Calculated properties

Formula & Symmetry & Case & Theory & Remark & Result & measured \\
\hline
molybdenum diselenide & - & 2D sheet, in the MoS$_{2}$ lattice & DFT-PBE & - & lowest zone-center optical phonon frequency (negative if imaginary) 162.9 cm-1 & - \\
Cu$_{2}$NF & P$\bar{4}$m2 & - & SevenNet-0 (machine-learned potential) & - & formation energy -0.14 eV/atom & - \\
Ta3NbN4O4 & Cm & - & DFT-r2SCAN & - & calculated lowest direct band-gap energy E$_{dir}$ 2.565 eV & - \\
TlInBi$_{2}$ & P4/mmm & - & PET-MAD-S 1.6 (machine-learned potential) & - & lowest zone-center optical phonon frequency (negative if imaginary) 21.43 cm-1 & - \\
Li2WNi3O8 & P63mc & - & PBE+U & - & magnetic moment 0.29 Bohr magnetons per atom & - \\
MgZn5Se3Te3 & P3m1 & +1.12% shear strain between [11-20] and [0001] & DFT-PBEsol & - & CBM effective mass 0.12 m₀ & - \\
In$_{3}$P$_{2}$Sb & I$\bar{4}$m2 & - & DFT-PBEsol & doubtful & stiffness matrix element C44 32.60 GPa; ν$_{H}$ 0.309; empirically predicted hardness H$_{V}$ 3.743 GPa; longitudinal sound velocity v$_{l}$ (polycrystalline) 4.162 km s⁻¹; speed of sound (shear waves, polycrystal) 2.189 km s⁻¹; Debye temperature from elastic wave velocities 239.3 K & - \\
BaCu$_{3}$Ga$_{4}$ & P4/mmm & +0.5% (001) biaxial strain & DFT-PBE & - & perpendicular strain ε$_{⊥}$ along the (001) normal -0.474 % & - \\
W$_{2}$HfSnSe$_{8}$ & C2/m & - & PET-MAD-S 1.6 (machine-learned potential) & - & formation energy -0.62 eV/atom & - \\
CsHg$_{4}$As$_{3}$ & P4/mmm & - & DFT-PBE & - & lowest zone-center optical phonon frequency (negative if imaginary) 16.49 cm-1 & - \\
manganese aluminum & Pm$\bar{3}$m & - & DFT-PBEsol & - & volume 12.4 Å^3/atom & - \\
NiGe & P213 & - & DFT-PBEsol & - & volume 12.6 Å^3/atom & NiGe (Pnma): volume = 13.40 Å³/atom (diffraction) \\